First-principles data

At the r2SCAN+rVV10 level, Al3BGaP5 (space group Cm) (+2% uniaxial strain parallel to [001]) shows a calculated minimum direct band gap of 1.377 eV.
According to r2SCAN+D3(BJ), AsC2Cl4N3 (space group Cmcm) (at the lattice parameters of C2Cl4N3P) has a calculated minimum direct band gap of 3.279 eV.
According to M06-SX, As3Be4Cs (space group P4/mmm) has a calculated minimum direct band gap of 1.360 eV.
According to QSGW, Be2Sn2P3Sb (space group C2) (on the lattice of Be2Sn2P3As) has a calculated minimum direct band gap of 1.001 eV.
At the DFT-HSE06 level, CsHBr2 (space group I4/mcm) shows a calculated minimum direct band gap of 5.658 eV.
According to PBE0, Ba2BiFO3 (space group P4/nmm) has a calculated minimum direct band gap of 2.598 eV.
At the DFT-HSE06 level, ScAl6GaN8 (space group P3m1) (+2.4% uniaxial strain along [0001]) shows a calculated minimum direct band gap of 4.251 eV and a median optical transition energy E_med of 9.602 eV.
At the DFT-HSE06 level, ordered Mg0.4Cd0.6S0.6Se0.4 (space group Imm2) (-1% uniaxial strain parallel to [001]) shows a calculated minimum direct band gap of 2.389 eV, an E(ε) − E(0) of 0.174 meV/atom and a σ (uniaxial, tension positive) of -0.272 GPa.
According to rSCAN, CoYZn4 (space group F-43m) (P = 7.5 GPa) has a calculated minimum direct band gap of 0.830 eV.
At the HSE06+D3(BJ) level, C6H9N3S2 (space group P2_1) (under biaxial strain of -1.5% in the (001) plane) (remark: doubtful: the cell isn't fully relaxed) shows a calculated minimum direct band gap of 2.708 eV, a reciprocal of the direction-averaged inverse hole effective mass of 2.219 m_e, an E(ε) − E(0) of 0.268 meV/atom and a mean biaxial stress (tension positive) of -0.247 GPa.
At the DFT (LDA) level, C2H8CdN2O4Te2 (space group P2_1/c) (P = 8 GPa) shows a calculated minimum direct band gap of 1.922 eV.
According to MS2, ordered YGa0.5Al0.5N2 (space group C2/m) (+1% uniaxial strain parallel to [010]) has a calculated minimum direct band gap of 1.933 eV.
According to r2SCANh, Br2O4Pb2SnTe (space group Amm2) has a calculated minimum direct band gap of 2.533 eV.
According to HISS, ordered Ga0.5In0.5As0.75Sb0.25 (space group P3m1) (remark: doubtful) has a calculated minimum direct band gap of 0.334 eV.
According to r2SCANh, sodium hexafluorotantalate (NaTaF6) (space group P4_2/mcm) has a calculated minimum direct band gap of 7.976 eV.
At the r2SCAN+rVV10 level, CH8N4O4S (space group P-1) (P = 2 GPa) shows a calculated minimum direct band gap of 5.859 eV.
According to CAM-B3LYP, Na2ZnSiSe4 (space group I-4) (at 4 GPa) has a calculated minimum direct band gap of 5.937 eV.
At the r2SCANh level, bismuth tungstate (Bi2WO6) (space group Aea2) (under biaxial strain of -3% in the (001) plane) shows a calculated minimum direct band gap of 3.224 eV.
According to HSE06+D3, Ge2H2S3 (space group R-3) has a calculated minimum direct band gap of 3.811 eV.
At the B1WC level, HfSeTe (space group I2_12_12_1) shows a calculated minimum direct band gap of 2.507 eV and a median optical transition energy E_med of 5.152 eV.
According to CAM-B3LYP, BaBiPO6 (space group P312) has a calculated minimum direct band gap of 5.940 eV.
At the sX-LDA level, Rb2TeCl4I2 (space group I4/m) shows a calculated minimum direct band gap of 2.510 eV.
According to DD-r2SCANH, CuNa5O2Te (space group P4/mmm) has a calculated minimum direct band gap of 3.821 eV.
At the HSE03 level, Be3Hg2S4Se (space group I-4m2) shows a calculated minimum direct band gap of 2.185 eV.
At the TASK level, SrZnO2 (space group R-3m) shows a calculated minimum direct band gap of 4.410 eV. Measurements on SrZnO2 (Pnma) find a band gap of 3.95 eV (nanostructure, optical absorption edge).
According to sX-LDA, C2N2Zn (space group I-42d) (P = 12 GPa) has a calculated minimum direct band gap of 6.138 eV.
At the HSE06+D3 level, C14H12N2O4 (space group P-1) (under biaxial strain of +1.6% in the (001) plane) (remark: doubtful: the cell may not be fully relaxed) shows a calculated minimum direct band gap of 4.212 eV.
According to r2SCANh, ordered MgS0.25Se0.75 (space group Pmm2) has a calculated minimum direct band gap of 3.892 eV.
According to r2SCAN+D3(BJ), C4H12Ag2N4O8Pt (space group P2_1/c) has a calculated minimum direct band gap of 1.637 eV.
According to DD-PBE0, ordered TiRhAs0.25P0.75 (space group P-43m) has a calculated minimum direct band gap of 1.173 eV and a median optical transition energy E_med of 3.843 eV.
At the DFT-HSE06 level, ClFeMoO4 (space group P4/nmm) shows a calculated minimum direct band gap of 3.516 eV and a maximum site-projected spin moment of 4.109 μ_B.
At the DD-RSH-CAM level, C16H22Br6F2As2Sn (space group P-1) shows a calculated minimum direct band gap of 3.775 eV.